- SnMgSTe (space group R3m), -0.5% biaxial strain in the (0001) plane: HSE06@PBE theoretical band gap 0.45 eV
- GaInS₃ (space group No. 155), +0.8% biaxial strain in the (0001) plane: DFT (PBEsol) strain normal to the (0001) plane -0.662 %
- Ir₃WO₈ (space group No. 12), -1.5% biaxial strain in the (100) plane: DFT (PBEsol) density of states within about 0.4 eV of the Fermi level 0.410 states/eV per atom
- InScYN₃ (space group No. 156): DFT (PBE) lowest optical phonon at the zone centre (negative if imaginary) 99.05 cm⁻¹, mean electronic relative permittivity 9.355, long-wavelength refractive index (mean over directions) 3.059, birefringence (extraordinary less ordinary index) -0.057
- SnHfO₄ (space group No. 65), +3% uniaxial strain along [100]: PET-MAD-S 1.6 (machine-learned potential) energy relative to the unstrained cell 11.26 meV/atom, uniaxial stress, positive in tension 9.558 GPa
- AlGa₂InO₆ (space group No. 146), +0.5% biaxial strain in the (0001) plane: PW91 mean electron mass 0.22 electron masses
- boron arsenide (space group No. 194): GFN1-xTB (tight binding) (remark: without LO-TO splitting) top optical phonon 851 cm⁻¹ [experimental value: BAs (zinc blende, F-43m): highest zone-centre phonon 697.7 cm⁻¹ (single crystal, Raman spectroscopy)]
- Sn₂Hf₄SiGeO₁₆ (space group No. 115), -1.6% uniaxial strain along [110]: r2SCAN meta-GGA mean transverse strain 0.634 %